Simulation summary

GeInZr₂ [#123] was studied in LDA (remark: doubtful: it includes the strain energy of another functional's geometry), where its formation energy equals -0.55 eV/atom. Al₃Co₂Fe [#139] (56% unlike-species pairs, I4/mmm ordering) was studied in MACE-MPA-0 (machine-learned potential), where its volume equals 11.6 Å³/atom. Within SevenNet-0+D3(BJ) (machine-learned potential), Sb7PS12 [Pm] is found to have a volume of 22.8 Å³/atom. L12 Co₃Ti (-1.5% [111] uniaxial strain) was studied in PBEsol, where its mean Fermi velocity equals 2.446 10⁵ m/s. UO2H2 [R-3m] was studied in r²SCAN+D3(BJ), where its computed band gap equals 2.42 eV. Within r2SCAN, Ba₂Ga₃Pd [#69] is found to have a computed band gap of 0.00 eV. Within r²SCAN+rVV10, Br₄Mo [#12] (-0.8% [001] uniaxial strain) is found to have a largest spin moment on one atom of 0.824 μB. As₂Br₂OSe [#6] was studied in r²SCAN+rVV10, where its volume equals 24.3 Å³/atom. Within PET-MAD-S 1.6 (machine-learned potential), Ga₂Mo₃Ru₃ [#160] is found to have a bulk modulus of 245 GPa. Within LDA, MgPbSSe [#160] (+1.2% [0001] uniaxial strain) is found to have a volume of 22.5 Å³/atom. Within LDA, Nb₃Pd₄Si₄ [#71] is found to have a computed band gap of 0.00 eV. Within r2SCAN, TlGaTe2 [Ama2] is found to have a mean electron effective mass of 0.38 m_e. Within WC, N₂TaTiZr₂ [#38] is found to have a volume of 14.2 Å³/atom. Within HSEsol, Ni6Ga2In [C2/m] is found to have a density of states within about 0.2 eV of the Fermi level of 0.412 states/eV per atom. Within PET-OMAD-S (machine-learned potential), Hf₃P₄Ti [#187] (50% unlike-species pairs, P-6m2 ordering) is found to have a volume of 16.9 Å³/atom. tetragonal BaO₃Ti [#99] (+2.4% [110] uniaxial strain) was studied in CHGNet 0.3.0 (machine-learned potential), where its energy relative to the unstrained cell equals 4.915 meV/atom and its uniaxial stress, positive in tension equals 4.853 GPa. Within HSE06, Bi₂CaO₆Ti [#187] (constrained to the CaBi₂HfO₆ lattice) is found to have a mean distance to the nearest neighbour of 2.112 Å and a mean distance from the Ti site to its 5 nearest neighbours of 2.030 Å. kyanite (Al₂O₅Si) (-3.6% equibiaxial strain in (100)) was studied in PBEsol, where its volume equals 8.8 Å³/atom. Experimentally, unstrained Al2O5Si (P-1) has a volume of 9.17 Å³/atom (298 K, diffraction). PoSe₃ [#229] (+1.5% equibiaxial strain in (001)) was studied in MS0, where its volume equals 25.9 Å³/atom. Within HLE17, Co₂GaHf₂InIr₂ [#115] (100% unlike-species pairs, P-4m2 ordering) is found to have a net magnetic moment of 0.25 μB/atom. Within PET-OMAD-S (machine-learned potential), WRu4NiAl2 [R-3m] (-1.2% biaxial strain in the (10-10) plane) is found to have an energy relative to the unstrained cell of 5.197 meV/atom and a mean in-plane stress, positive in tension of -5.300 GPa. 1T-S₂Ta [#164] was studied in r²SCAN+rVV10, where its density of states within about 0.2 eV of the Fermi level equals 0.502 states/eV per atom, its mean Fermi velocity equals 5.356 10⁵ m/s, its shear modulus (Hill average) equals 34.33 GPa, its Young's modulus (Hill average) equals 83.66 GPa, its elastic constant C11 equals 180.8 GPa and its elastic constant C12 equals 39.72 GPa. In₆STe₂ [#12] was studied in PBEsol, where its volume equals 27.7 Å³/atom. Nb₃S₈Ta [#44] (at 1.5 GPa) was studied in r²SCAN+D3(BJ), where its density of states within about 0.4 eV of the Fermi level equals 0.646 states/eV per atom.